Computed values

r2SCANh run on orthorhombic ZnGeN2 (Pna21), neutral N vacancy finished: M_tot(with vacancy) − M_tot(pristine) = 1 μ_B
r2SCAN meta-GGA run on O28Si8WY7 (P1) finished: cell volume per atom = 13 Å^3/atom
r2SCAN meta-GGA run on high-temperature clinoenstatite (magnesium metasilicate) (C2/c), neutral vacancy on the Si sublattice finished: M_tot(with vacancy) − M_tot(pristine) = 0.00 μ_B
r2SCAN meta-GGA run on Sr7Mn4AlSb4O24 (P1) finished: density = 5.70 g/cm³, energy relative to competing phases = 70 meV atom⁻¹, atomization energy per atom = 5.11 eV/atom, total density of states (TDOS) at EF = 0.10 per eV per atom
r2SCAN+rVV10 run on zinc blende gallium(III) arsenide (F-43m) finished: cell volume per atom = 22 Å^3/atom; vs measured: volume = 22.59 Å³/atom (diffraction)
r2SCAN meta-GGA run on BiGaO4 (P2/c) finished: net magnetic moment μ = 0.0 μB/atom
GGA-PBEsol run on N4YZr3 (Pm-3m) finished: net magnetic moment μ = 0.0 μB/atom
r2SCAN meta-GGA run on ε-dititanium nitride (P42/mnm) finished: modulus of elasticity in shear = 123 GPa, E = 309 GPa